| compound | space group | case | expt. | method | result |
|---|---|---|---|---|---|
| Mn₂ThB₂ | I4/mmm | - | - | DFT-r2SCAN | mass per unit volume 8.83 g/cc; signed distance to the hull of all other phases (positive above) 70 meV/atom; cohesive energy 5.26 eV per atom; density of states at the Fermi level 0.39 per eV per atom |
| Rb2TlInO4 | I-4 | - | - | DD-r2SCANH with spin-orbit coupling | minimum direct energy gap less the fundamental gap with the dielectric-dependent hybrid DD-r²SCANH 0.00 eV |
| InGa3Se6 | P1 | - | - | r2SCAN+rVV10 | atomic volume 25.8 Å^3/atom |
| Ac₂NI₃ | Pbcn | - | - | DFT-HSE06 | calculated E_g 3.47 eV |
| MnCsP | P4/nmm | - | volume 26.67 Å³/atom (diffraction) | r2SCAN+rVV10 | atomic volume 26.3 Å^3/atom |
| W₂FeMn₄LiO₁₂ | P1 | - | - | r2SCAN+U | bulk modulus 142 GPa |
| CrSc₂N₃ | P-3m1 | compare: elements | - | RPBE | RPBE equilibrium volume 10.69 Å^3/atom; ΔE_f (RPBE) -1.275 eV per atom; largest magnetic moment on any atom in GGA-RPBE 2.19 μB |
| Co₂SbO₆ | P-31m | - | - | DFT-r2SCAN | total magnetic moment per atom 0.11 μ_B/atom |